With r2SCAN0, we obtain for Cs3NiO2(O2)2 (space group P-1) a band gap by r2SCAN0 of 3.47 eV.
Calculations on CoNiAs (space group P4/nmm) (no spin) with r²SCAN yield a shear modulus of 71.6 GPa and a Young's modulus of 192 GPa.
With r2SCAN+rVV10, we obtain for indium(III) oxide (space group Pbcn) a volume of 12.2 Å³ per atom. Experimentally, In2O3 (R-3c) has a volume of 12.61 Å³/atom (diffraction).
With r²SCAN, we obtain for TiW3Ni2B4 (space group Pmm2) a formation energy of -0.57 eV per atom.
Calculations on Tl2SiTeO6 (space group R3) with r2SCAN+rVV10 yield a formation energy of -1.62 eV per atom.
Calculations on half-Heusler LuPdSb (space group F-43m) with HSE yield a magnetic moment of 0.00 μB per atom.
Calculations on Sm5CuPb3 (space group P63/mcm) with r²SCAN (remark: 4f moments left out; the magnetic order is undecided) yield a largest atomic moment of 0.25 μB, a magnetisation of 0.07 T, a size of the spin polarisation at Fermi level of 4 % and a lead of parallel spins over the best other order of 0.0 meV per magnetic atom.
Calculations on ScAlB2O6 (space group C2/c) with r²SCAN yield a shear modulus of 159.1 GPa and a Young's modulus of 389 GPa.